With DFT (PBE), we obtain for H4MnO2Cl2 (No. 12) (remark: not the ground state) a largest on-site spin moment of 4.832 Bohr magnetons.
With optB88-vdW, we obtain for the Ni-Al compound NiAl2 (No. 164) (-1.6% strain applied along the [0001] axis) (remark: doubtful) a Fermi velocity averaged over the Fermi surface of 5.939 10⁵ m/s.
With rSCAN, we obtain for a free-standing 2D crystal of MoCl3 (molybdenum chloride) (remark: not the ground state) a largest on-site spin moment of 0.805 Bohr magnetons.
With rSCAN, we obtain for CuAu-ordered GaAs0.5P0.5 (No. 115) (+1% (001) biaxial strain) a ΔE vs. the undeformed cell of 1.754 meV atom⁻¹ and an average in-plane stress (tensile positive) of 1.333 GPa.
With GFN1-xTB (tight binding), we obtain for Al3PAs2 (P3m1) a polycrystalline shear modulus in the Voigt-Reuss-Hill approximation of 30.84 GPa, a Young's modulus (Voigt–Reuss–Hill average) of 80.44 GPa, a C11 of 117.4 GPa, a C12 of 47.88 GPa, a C13 of 40.10 GPa and a C33 of 125.6 GPa.
With GFN1-xTB (tight binding), we obtain for ordered Hf0.25Ti0.75O2 (No. 65) (+1% (001) biaxial strain) a volume per atom of 9.8 Å³/atom.
Calculations on Na3GaF6 (sodium gallium fluoride) (No. 225) (keeping the Na3InF6 lattice) with AM05 (remark: doubtful) yield a hole conductivity effective mass (directional harmonic mean) of 4.023 mₑ.
Calculations on ordered In0.5Ga0.5S0.5Se0.5 (No. 160) with PBE+D3 yield a hole conductivity effective mass (directional harmonic mean) of 0.231 mₑ, a polycrystalline shear modulus in the Voigt-Reuss-Hill approximation of 19.40 GPa, a Young's modulus (Voigt–Reuss–Hill average) of 48.55 GPa, a C11 of 83.24 GPa and a C12 of 23.74 GPa.
Calculations on K2TaNbO6 (Fm-3m) with DFT (PBEsol) (remark: doubtful) yield a hole conductivity effective mass (directional harmonic mean) of 1.451 mₑ.
With MACE-MPA-0 (machine-learned potential), we obtain for tetragonal PdS (under 3 GPa pressure) a volume per atom of 17.6 Å³/atom. When PdS (P42/m) at ambient pressure is measured, the volume is 17.08 Å³/atom (diffraction).
Calculations on Mg2ZnO3 (magnesium zinc oxide) (No. 71) with RPBE+D3 (remark: doubtful: it includes the strain energy of another functional's geometry) yield a formation energy of -2.21 eV atom⁻¹.
With DFT (PBEsol), we obtain for HfZr2GeSi2N8 (No. 8) a theoretical energy band gap of 0.47 eV.
Calculations on half-Heusler RuTiSb with DFT (PBEsol) yield a density of states within about 0.2 eV of the Fermi energy of 1.453 states/eV per atom, a Fermi velocity averaged over the Fermi surface of 2.316 10⁵ m/s, an isotropically averaged Drude plasma energy of 3.741 eV and a product of resistivity and electron mean free path, averaged over directions of 9.490 10⁻¹⁶ Ω m².
With DFT (PBEsol), we obtain for hcp Os (+2% strain applied along the [11-20] axis) a lattice parameter c of 4.293 Å, a D_calc of 22.48 g/cc, an average nearest-neighbor distance of 2.664 Å, a shortest bond length from Os to its first coordination sphere of 2.664 Å, a distance from Os to its farthest first-shell neighbor of 2.784 Å and a mean transverse normal strain of -0.468 %. Experimentally, unstrained Os (hexagonal, P63/mmc) has a = 2.74, c = 4.33 Å and a density of 22.57 g/cm³ (298 K).
With r2SCAN+rVV10, we obtain for ZrPtS4 (zirconium platinum sulfide) (No. 10) (biaxially strained by -3% in the (100) plane, cell otherwise fixed) a theoretical minimum vertical band gap of 0.821 eV.
Calculations on Mg2AsBr (No. 160) (under 2 GPa pressure) with DFT (PBE) yield a lowest optical-branch frequency at the BZ center (negative for an imaginary mode) of 47.40 cm^-1.
With rev-vdW-DF2, we obtain for MgGeO2 (No. 36) (ε = +1.5% along [010], all other strain components zero) an electron band mass of 0.42 mₑ.
With DFT (PBE), we obtain for ZnTe (zinc telluride) (No. 181) (+2.25% (0001) biaxial strain) a ΔE vs. the undeformed cell of 6.139 meV atom⁻¹ and an average in-plane stress (tensile positive) of 1.586 GPa.
Calculations on ordered W0.5Mo0.5S2 (No. 187) (-2% (0001) biaxial strain) with DFT-LDA yield a lowest optical-branch frequency at the BZ center (negative for an imaginary mode) of 34.74 cm^-1.
Calculations on the Ni-Cu-Al compound Ni2Cu3Al5 (No. 123) with SevenNet-l3i5 (machine-learned potential) (remark: doubtful: it relaxed to a cell whose proportions differ from the given one's by over 8%) yield a K0 of 138 GPa.
Calculations on KNO3 phase IV (+3% (001) biaxial strain) with DFT-LDA yield a unit-cell edge length a of 6.057 Å, a unit-cell parameter b of 5.420 Å, a lattice parameter c of 8.648 Å, a D_calc of 2.365 g/cc, an average nearest-neighbor distance of 1.542 Å and a shortest bond length from O to its first coordination sphere of 1.249 Å. When KNO3 (Pnma) is measured, a = 6.431, b = 5.414, c = 9.166 Å (298 K, diffraction, on the paper's own axes). When unstrained KNO3 (Pnma) is measured, the density is 2.1 g/cm³ (298 K).
With DFT (PBEsol), we obtain for MgHfO3 (magnesium hafnium oxide) (No. 161) a formation energy of -3.21 eV atom⁻¹.
With DFT (PBE), we obtain for Cs2TlBiBr6 (cesium thallium bismuth bromide) (No. 225) (-2.25% (001) biaxial strain) a D_calc of 4.521 g/cc, an average nearest-neighbor distance of 3.143 Å, a shortest bond length from Bi to its first coordination sphere of 2.844 Å, a distance from Bi to its farthest first-shell neighbor of 2.887 Å and a strain along the (001) plane normal of 0.669 %.
Calculations on ordered Ge0.25Sn0.75O2 (No. 47) with PBE+U yield a theoretical energy band gap of 0.54 eV.